First-principles data

## rhombohedral BiAlO3 [R3c]
r2SCAN meta-GGA results
enthalpy of formation: -2.26 eV per atom

## Cs2Se2 [Pbam]
r2SCAN+rVV10 results
enthalpy of formation: -1.18 eV per atom

## RbUO3 [Pm-3m]
DFT (PBE) results
enthalpy of formation: -2.86 eV per atom
measured: formation enthalpy -1521 kJ/mol (298.15 K, solution calorimetry)

## Cl6 Fe1 Ni1 Tl2 [#123]
r2SCAN+U+rVV10 results
enthalpy of formation: -1.14 eV per atom

## Cl3 Li1 Mn1 [#148]
r2SCAN+U results
enthalpy of formation: -1.80 eV per atom

## Co1 Li2 O4 Si1 [#31]
DFT (PBE) results
enthalpy of formation: -2.07 eV per atom

## Cu1 Mg1 Y1 [#189]
DFT (PBE) results
enthalpy of formation: -0.23 eV per atom

## Na1 O8 Ta3 [#82]
r2SCAN meta-GGA results
enthalpy of formation: -2.87 eV per atom

## tetragonal spinel CoMn2O4
r2SCAN+U+rVV10 results
enthalpy of formation: -1.83 eV per atom

## B1 C3 N3 Sr2 [#11]
r2SCAN meta-GGA results
enthalpy of formation: -0.40 eV per atom

## Be3 P2 [#164]
r2SCAN meta-GGA results
enthalpy of formation: -0.15 eV per atom

## Li2 O6 W1 Zr1 [#146]
r2SCAN meta-GGA results
enthalpy of formation: -2.77 eV per atom

## ordered Li2Zr0.5Ti0.5O3 [#5]
r2SCAN meta-GGA results
enthalpy of formation: -2.90 eV per atom

## Ca7UGe8 [Cmm2]
r2SCAN meta-GGA results
enthalpy of formation: -0.69 eV per atom

## rock salt KI
r2SCAN meta-GGA results
enthalpy of formation: -1.71 eV per atom
measured: formation enthalpy -327.9 kJ/mol (compiled standard enthalpy)

## Ac2CdTe4 [Fd-3m]
DFT (PBE) results
enthalpy of formation: -1.18 eV per atom